Computed values

1. rhombohedral magnesium tin oxide (MgSn6O12) [R-3]: DFT-r2SCAN density 6.52 g/cm3, ΔE vs. competing phases 199 meV/atom, E_coh 4.65 eV per atom, DOS at the Fermi level 0.13 per eV per atom
2. TlMg2SbO6 [R3]: DFT-HSE06 calculated smallest direct gap 2.88 eV
3. AgCr(SeO3)2 [R-3]: DFT-HSE06 calculated smallest direct gap 3.52 eV
4. monoclinic lanthanum gallium telluride (La4GaTe3) [P2/c]: r2SCAN, for the best-conducting or the mean polarisation (remark: above a zero of ε1 at 0.62 eV that is too damped to count) energy of the first plasmon for the polarisation of highest conductivity or averaged over polarisations 10.68 eV
5. monoclinic ordered KIn0.5Ga0.5S2 [C2/c]: DFT-r2SCAN magnetization M 0.00 μ_B/atom
6. orthorhombic RbZnBrCl2 [Pnma]: DFT-r2SCAN V/N 30.4 Å³ per atom
7. Be6B [R-3]: DFT-r2SCAN V/N 7.7 Å³ per atom
8. (0001) trigonal Tl2AgInSb2Te2Se4 surface [P-3m1]: DFT-r2SCAN surface energy per unit area 0.21 J m-2
9. triclinic lanthanum nickel titanium oxide (La2NiTiO6) [P-1]: DFT-r2SCAN formation energy -3.19 eV per atom
10. rhombohedral potassium thulium oxide (KTmO2) [R-3m]: DFT-HSE06 density 6.47 g/cm3, ΔE vs. competing phases -152 meV/atom
11. Si(BO3)F [R3]: DFT-r2SCAN electronic part of the relative permittivity (εel) 1.92, frequency of the lowest-lying optic mode at the zone centre 65 cm⁻¹, wavenumber of the highest vibrational mode at the Brillouin zone center with TO–LO splitting 1479 cm⁻¹
12. (001) orthorhombic intermetallic MnNiSn surface [Cmcm]: DFT-r2SCAN vacuum work function 3.85 eV
13. rhombohedral scandium gallium sulfide (Sc2GaS4) [R-3m]: a learned potential, quasi-harmonic to first order, on a structure that the potential relaxed and DFT didn't αL (directional avg., 300 K, ML potential) 9.2 ×10⁻⁶ K⁻¹, mean linear thermal expansion coefficient from 300 to 1000 K predicted by a machine-learning potential 10.1 ×10⁻⁶ K⁻¹, mean Grüneisen constant at room temperature using a machine-learned force field 0.72, (∂P/∂T)_V at room temperature from a machine-learned interatomic potential 1.10 MPa/K, a-axis CTE at room temperature (MLIP) 11.1 ×10⁻⁶ K⁻¹, linear thermal expansion coefficient along the b axis at room temperature from a machine-learned potential 11.1 ×10⁻⁶ K⁻¹
14. TiSi15C16 [P3m1], (0001) surface: DFT-r2SCAN (remark: may be polar) surface energy per unit area 3.75 J m-2
15. Th3P4-type hafnium(IV) nitride: DFT-r2SCAN V/N 10.8 Å³ per atom; vs experiment: volume = 10.75 Å³/atom (diffraction)
16. hexagonal Ga2PSe [P6_3/mmc]: r2SCAN+rVV10 V/N 22.4 Å³ per atom
17. rhombohedral ordered MgSe0.5S0.5 [R-3m]: r2SCAN+rVV10 shear modulus μ 48 GPa, E-modulus 118 GPa
18. cubic palladium zirconium oxide (Pd6ZrO8) [Fm-3m], temperature: 300: DFT-r2SCAN c-axis lattice thermal conductivity at room temperature from the Boltzmann transport equation with r2SCAN 18.83 W/(m K), κL(isotopically pure)/κL(natural) − 1 (r2SCAN, 300 K) 6.5 %
19. NbW2 [I4/mmm], (110) surface: DFT-r2SCAN surface energy per unit area 3.13 J m-2
20. tetragonal magnesium nickel arsenide (MgNi4As2) [P4_2/mnm]: DFT-r2SCAN compression modulus 150 GPa
21. monoclinic Bi3SbAs2 [Cm]: DFT-r2SCAN formation energy -0.01 eV per atom
22. U5Mo [P6mm]: r2SCAN+rVV10 V/N 19.1 Å³ per atom
23. Ni4GeSi3 [Pm]: DFT-r2SCAN V/N 12.2 Å³ per atom
24. rhombohedral LuGa(BO3)2 [R-3]: HSE06, on the structure from r2SCANh optical dielectric constant ε∞ calculated with HSE06 3.24
25. CaGeO3 wollastonite [P-1]: DFT-HSE06 calculated VBM–CBM gap 5.42 eV
26. LiCu3H4 [I-42m]: an optimally tuned hybrid with spin-orbit coupling calculated VBM–CBM gap 1.37 eV
27. hexagonal intermetallic MnRhSn [P6_3/mmc]: DFT-r2SCAN compression modulus 140 GPa
28. orthorhombic Be2AlAsSe2 [Cmc2_1], temperature: 300: DFT-r2SCAN c-axis lattice thermal conductivity at room temperature from the Boltzmann transport equation with r2SCAN 43.37 W/(m K)
29. orthorhombic thallium nickel oxide (Tl2Ni2O7) [Imma]: phonons at Γ and the response to a field (r2SCAN+U) polar phonon effective energy ħω_eff 17 meV
30. orthorhombic AgAlSe2 (silver aluminum diselenide) [Pna2_1]: r2SCAN+rVV10 density 4.99 g/cm3, ΔE vs. competing phases -35 meV/atom, E_coh 3.79 eV per atom; vs experiment: AgAlSe2 (chalcopyrite, I-42d): density = 5.07 g/cm³ (X-ray)
31. cubic yttrium thorium nitride (Y3ThN4) [Pm-3m], spin-orbit: if heavy: the bands' velocities (r2SCAN, with PBEsol's spin-orbit correction) unscreened plasma frequency (r2SCAN, spin-orbit corrected where applicable) 4.32 eV
32. CsZnBrCl2 [Pnma]: DFT-HSE06 calculated VBM–CBM gap 5.16 eV